- orthorhombic BiSn3InCu3 (Pmm2), at a pressure of 3 GPa: GGA-PBEsol V/N 21.0 A^3/atom
- trigonal SnV2ZrSe8 (P-3m1), without spin polarization: rev-vdW-DF2 V/N 22.5 A^3/atom
- monoclinic CuNiWTi (Pm): DFT-LDA (remark: doubtful: it includes the strain energy of another functional's geometry) enthalpy of formation -0.04 eV/atom
- Y3LuS4Te2 (P-1), P-1 order with 43% unlike pairs: HSE (remark: doubtful: it includes the strain energy of another functional's geometry) ΔE relative to the C2 configuration 0.430 meV/atom
- Si3GeC2 (Cmc21): DFT-LDA me* 0.30 m0
- orthorhombic NbLu3O7 (Pnma): HSE calculated Eg^dir 4.544 eV, modulus of rigidity (Hill average) 83.01 GPa, E_Hill 209.1 GPa, Voigt-Reuss-Hill Poisson ratio ν_VRH 0.259, vL (polycrystal) 5.438 km/s, polycrystalline shear wave velocity 3.100 km/s; vs experiment: NbLu3O7 (alloy, Fm-3m): band gap = 3.8 eV (absorption edge in optical transmission)
- Al3B4P5As2 (Imm2), -1.5% biaxial strain in the (010) plane: GGA-PBEsol V/N 15.3 A^3/atom
- monoclinic C12H16CdN2O8 (C2/m), at a pressure of 6 GPa: MACE-MPA-0+D3(BJ) (machine-learned potential) (remark: doubtful: it relaxed to a cell whose proportions differ from the given one's by over 8%) V/N 8.2 A^3/atom; vs experiment: C12H16CdN2O8 (C2/m) at ambient pressure: volume = 9.86 Å³/atom (293 K, diffraction)
- hexagonal CoSc3Hf3Sb2 (P-62m): SG4 (remark: without LO-TO splitting) highest phonon wavenumber at q = 0 (without LO–TO splitting) 230 cm^-1
- hexagonal IrZrSi (P-62m): GGA-PBEsol D(E) averaged from about 0.2 eV below to about 0.2 eV above EF 0.506 states/eV per atom
- rhombohedral Ga4AlNP4 (R3m): PET-OMAD-S (machine-learned potential) minimum optical phonon frequency ω_min at the Γ point (imaginary modes negative) 56.09 cm^-1
- cubic GaNiCoTa (F-43m), lattice parameters set to TaCoNiAl values: HSE elastic stiffness constant C44 139.5 GPa, max. atomic spin moment ms 1.756 Bohr magnetons, Voigt-Reuss-Hill Poisson ratio ν_VRH 0.387, vL (polycrystal) 5.006 km/s, polycrystalline shear wave velocity 2.148 km/s, Debye characteristic temperature from elastic data 308.6 K